Calculations on Sn3 Te4 (space group R-3m, #166) (+1.5% (0001) biaxial strain) with r²SCAN+rVV10 yield a volume per atom of 33.4 Å³ per atom.

Calculations on ordered Hf0.5Zr0.25Ti0.25O2 (space group Pm, #6) (uniaxial strain ∥ [001]: +3%) with PBEsol yield a computed direct band gap of 3.612 eV.

Calculations on As4 Pt4 Zr3 (space group I-42m, #121) with HISS yield a computed direct band gap of 1.296 eV and a harmonic mean of the directional hole effective masses of 0.304 m0.

With r2SCAN, we obtain for ordered LaSi0.25Ge0.75 (space group Cm, #8) a volume per atom of 26.8 Å³ per atom.

With TASK, we obtain for half-Heusler TiPtGe (space group F-43m) (+2.4% biaxial strain in the (110) plane) (remark: doubtful) an electron effective mass of 0.55 m0.

With LAK, we obtain for O3 W1 (space group P-42_1m, #113) (uniaxial strain ∥ [001]: -2.4%) (remark: doubtful: the cell's symmetry or starting geometry may have kept it from a lower structure) a harmonic mean of the directional hole effective masses of 1.673 m0.

With rMS-RPBEl, we obtain for Rb4Te3Se (space group Pm) (+1.5% biaxial strain in the (001) plane) an electron effective mass of 1.06 m0.

Calculations on tetragonal BaTiO3 (space group P4mm) (-1.2% uniaxial strain along [110]) with GW (G0W0 from PBE) yield a computed energy band gap of 3.37 eV. Experimentally, unstrained BaTiO3 (P4mm) has a band gap of 3.3 eV.

With r2SCAN, we obtain for Pd2 Se3 (space group R-3, #148) a mass density of 7.144 g/cm3, an average nearest-neighbor distance of 2.544 angstrom, a lattice parameter a of 6.497 angstrom, a c lattice constant of 17.16 angstrom and an average Se-site bond length (4 nearest neighbors) of 2.567 angstrom.

Calculations on Ru3 Ta8 Zn1 (space group P4/mmm, #123) (at 12 GPa) with PBEsol yield a volume per atom of 15.5 Å³ per atom.

Calculations on Cr10 Re1 W1 (space group P-1, #2) (+3% (001) biaxial strain) with HSEsol yield a computed energy band gap of 0.00 eV.

Calculations on BaCaCuZn4Ge3 (space group P-4m2) (+3% biaxial strain in the (001) plane) with r2SCAN yield a N(E) within ~0.4 eV of E_F of 0.325 states/eV per atom, an E_strained − E_unstrained of 9.069 meV/atom and a direction-averaged in-plane stress σ_ip (positive for tension) of 2.353 GPa.

With MACE-MPA-0 (machine-learned potential), we obtain for Na2ZnSnSe4 (space group Fmm2) a formation enthalpy of -0.72 eV per atom.

With DD-r²SCANH, we obtain for Hg1 Se1 (space group P3_221, #154) a computed direct band gap of 2.146 eV. Experimentally, Hg1 Se1 (F-43m) has a band gap of 0.0 eV (zero-gap material).

With PBEsol, we obtain for Al1 Bi3 Ni12 (space group P4/mmm, #123) an incompressibility of 172 GPa.

Calculations on AgCu3Al3 (space group R3m) with LDA yield a N(E) within ~0.2 eV of E_F of 0.302 states/eV per atom.

With optB86b-vdW, we obtain for gittinsite (CaZrSi2O7) a computed direct band gap of 4.857 eV.

With r2SCAN, we obtain for wurtzite ZnTe (space group P63mc) (-2.4% biaxial strain in the (10-10) plane) an electron effective mass of 0.20 m0. Experimentally, unstrained ZnTe (cubic (Td), F-43m) has an electron mass of 0.12 m_e (single crystal).

Calculations on LaMn2GeSi (space group I4mm) (+1.5% biaxial strain in the (001) plane, other dimensions held) with MS-PBEl (remark: doubtful) yield an E_strained − E_unstrained of 13.50 meV/atom and a direction-averaged in-plane stress σ_ip (positive for tension) of -5.633 GPa.

With HSE06+D3, we obtain for C1 O1 S1 (space group R3m, #160) an electron effective mass of 1.48 m0.

With r2SCAN, we obtain for Zn3Hg5S8 (space group Pm) a formation enthalpy of -0.47 eV per atom.

Calculations on NaMgSb (space group P4/nmm) (-2% uniaxial strain along [110]) with PET-OMAD-S+D3(BJ) (machine-learned potential) yield a volume per atom of 25.0 Å³ per atom. Measurements on unstrained NaMgSb (P4/nmm) find a volume of 27.57 Å³/atom (diffraction).

With MS-PBEl, we obtain for S6 Y5 (space group C2/m, #12) (shear strain of +2.25% between the [010] and [001] directions) a N(E) within ~0.4 eV of E_F of 0.350 states/eV per atom.

With r²SCAN+D3(BJ), we obtain for C5H11NO2 (space group P2_1/c, #14) (at 4 GPa) a lattice parameter a of 4.947 angstrom, a b lattice parameter of 8.445 angstrom, a c lattice constant of 12.64 angstrom, a mass density of 1.505 g/cm3, an average nearest-neighbor distance of 1.123 angstrom and a shortest center-to-vertex distance in the N coordination polyhedron of 1.011 angstrom.